- (111) iron disilicide surface [Fm-3m], 9.3 Å slab: RPBE workfunction 4.75 eV [expt.: FeSi2 (Cmce): work function 4.7 eV (film, ultraviolet photoelectron spectroscopy)]
- In8Te3Se3S2 [P3m1]: PBE+D3(BJ) E_form -0.41 eV per atom
- ZnGeCSe [R3m], (11-20) surface, 5.3 Å film: DFT-PBE γ_surf 0.43 J m-2
- GeSnSiN4 [I2_12_12_1]: DFT (LDA) E_form -0.60 eV per atom
- ordered Mg0.5Zn0.5S0.5Se0.5 [P3m1], substitutional Fe impurity at the Zn site (Fe_Zn) (site 3 of 4), 8.33% Fe doping: DFT-PBE cell parameter a 4.037 angstrom, c 26.47 angstrom, mean dopant-site bond length (CN = 4) 2.426 angstrom, change in cell volume per atom -0.086 %
- (110) rock-salt yttrium mononitride surface, 3.5 Å slab: DFT (LDA) CBM depth below vacuum 2.20 eV
- β-Si3N4 [P63/m], (0001) surface, 4.4 Å film: PBE0@PBE VBM depth below vacuum 7.13 eV
- ordered Zn0.25Cd0.75Te [Pm-3m]: DFT-PBEsol E_form -0.21 eV per atom
- germanium monosulfide, neutral Ge-on-S antisite (Ge_S) in a sheet, periodic cell with 32 atoms: HSE06@PBE calculated max. energy gap near EF 1.339 eV, calculated energy gap between occupied and unoccupied states 1.339 eV
- β-TaNO [P21/c], (010) surface, 10.1 Å film: DFT-PBEsol mean NN distance 1.983 angstrom, film thickness (nucleus to nucleus) 9.009 angstrom, minimum interatomic distance 1.889 angstrom
- Al2IrLi [Fm-3m], neutral Ir vacancy defect (v_Ir), periodic cell with 32 atoms: DFT-PBE average outward breathing displacement of the defect's nearest neighbours 0.076 angstrom, maximum atomic displacement in the host lattice 0.076 angstrom
- Si3CGe2 [I-4m2]: GFN1-xTB (tight binding) mean density of states in a window of roughly ±0.4 eV centred on EF 0.074 states/eV per atom
- (10-10) Ga4PtRhLi2 surface [R-3m], 6.3 Å slab: DFT (r2SCAN) calculated energy band gap 0.00 eV
- dhcp aluminum [P6_3/mmc]: DFT-PBE mean density of states in a window of roughly ±0.2 eV centred on EF 0.405 states/eV per atom, ⟨vF⟩ 13.02 10⁵ m/s
- ordered ZnS0.25Se0.25Te0.5 [Cm]: HSE06@PBE calculated max. energy gap near EF 1.769 eV, calculated energy gap between occupied and unoccupied states 1.769 eV
- LaBi3, (111) film, about 9 Å thick, with In for the outermost Bi: DFT-PBE (remark: doubtful) mean density of states in a window of roughly ±0.2 eV centred on EF 0.696 states/eV per atom
- Ge3Si [P-4m2], Ga substituting for Si, 1 in 16: DFT (LDA) (remark: doubtful: it includes the strain energy of another functional's geometry) substitutional energy 0.05 eV
- (100) TiBrCl surface [P4/nmm], 11.0 Å slab: DFT (LDA) mean NN distance 2.533 angstrom, film thickness (nucleus to nucleus) 10.25 angstrom, minimum interatomic distance 2.409 angstrom
- Tl4InGa3Se8 [P-42m]: PET-OMAD-S (machine-learned potential) cell volume per atom 25.8 Å³/atom
- (10-10) Pb6S5Se surface [P-3m1], 3.6 Å slab: DFT-PBEsol CBM depth below vacuum 3.75 eV
- Mo6C5 [C2/m], substitutional P impurity at the C site (P_C) (site 2 of 3), 1/15 substitution: DFT-PBEsol substitutional energy 0.90 eV
- (11-20) ordered Hf0.5Ti0.5Si surface [R-3m], 3.8 Å slab: DFT-PBEsol workfunction 4.49 eV
- diamond-cubic Ge [Fd-3m], (111) surface, 6.7 Å film, hydrogen-capped: DFT (r2SCAN) VBM depth below vacuum 4.83 eV
- ordered LiZnAs0.75P0.25 [P-43m]: DFT-PBE (remark: doubtful) mean clamped-ion dielectric constant 12.23, direction-averaged n(0) 3.498